At the HSE03 level, ordered Hf0.8Zr0.2S1.8Se0.2 (P3m1) shows a calculated smallest direct gap of 1.671 eV.
At the r²SCAN level, scheelite scandium vanadate (-1.6% uniaxial strain along [110]) shows a calculated smallest direct gap of 2.629 eV. In experiments on unstrained ScVO4 (I41/amd), the optical gap is 3.49 eV (77 K, lowest band of the luminescence excitation spectrum).
According to GGA-PBEsol, MgCd3Zn6S10 (Pm) has a calculated smallest direct gap of 1.531 eV.
At the GW (G0W0@r²SCAN) level, trirutile-type lithium hexafluorotitanate (+1.6% biaxial strain in the (100) plane) shows a calculated smallest direct gap of 8.781 eV.
At the HSE level, CuKMgTe2 (P2/c) shows a calculated smallest direct gap of 2.839 eV.
At the evGW@r²SCAN level, ordered Mo0.75W0.25O3 (Cm) (+2% biaxial strain in the (001) plane) shows a calculated smallest direct gap of 4.124 eV.
According to HSE06+D3, C10H10Ru (Pnma) (+1.5% shear strain between [100] and [001]) has a calculated smallest direct gap of 5.181 eV, an energy relative to the unstrained cell of 0.050 meV/atom and a shear stress of 0.092 GPa.
At the HSE level, tetragonal perovskite barium titanate (-1.2% uniaxial strain along [110]) shows a calculated smallest direct gap of 3.560 eV. Experimentally, unstrained BaTiO3 (tetragonal, P4mm) has a smallest direct gap of 3.05 eV (single crystal, 298 K, from k^2 extrapolation, optical absorption edge).
At the DFT-LDA level, BrCl5Rb2Ti (I4mm) (+0.75% uniaxial strain along [110]) shows a calculated smallest direct gap of 1.813 eV.
According to DFT-LDA, C10H24As2O4 (C2/m) has a calculated smallest direct gap of 3.110 eV.
At the GLLB-SC level, Ba3C3N3Rh (P6_3/m) shows a calculated smallest direct gap of 1.843 eV.
According to DD-RSH-CAM, CaPb2Te3 (Immm) has a calculated smallest direct gap of 1.736 eV.
According to r²SCANh, AsGaSZn (R3m) (+1.6% biaxial strain in the (0001) plane, other dimensions held) has a calculated smallest direct gap of 1.808 eV.
At the HSE level, cesium uranyl chloride (C2/m) (+1.5% biaxial strain in the (001) plane) shows a calculated smallest direct gap of 4.217 eV.
According to GGA-PBEsol, As2Ga6InP5 (R3m) has a calculated smallest direct gap of 0.376 eV.
At the r²SCAN level, MgSe2Zr (P6_3/mmc) shows a calculated smallest direct gap of 1.065 eV.
According to HSE, ordered Mg0.5Zn0.5S0.875Se0.125 (P3m1) has a calculated smallest direct gap of 3.136 eV and a hole mass (harmonic mean over directions) of 0.670 m_e.
At the DD-r²SCANH level, C8H6BrN3O2 (P-1) shows a calculated smallest direct gap of 5.533 eV.
At the GLLB-SC level, cadmium zirconate (Pnma) (at 20 GPa) shows a calculated smallest direct gap of 5.391 eV.
At the GGA-PBEsol level, lithium aluminum disulfide (R3m) shows a calculated smallest direct gap of 2.780 eV.
At the HSE level, BaIn2O4 (P2_1/m) shows a calculated smallest direct gap of 3.800 eV. Experimentally, BaIn2O4 (monoclinic, P21/c) has a band gap of 2.8 eV (powder, diffuse reflectance).
According to HSE, IrSbTe (P21/c) has a calculated smallest direct gap of 1.034 eV.
According to GGA-PBEsol, calcium metaniobate (C2/m) has a calculated smallest direct gap of 3.649 eV.
At the HSE level, CaGeO8P2 (C2/c) shows a calculated smallest direct gap of 6.541 eV and a median energy of the optical transitions of 13.62 eV.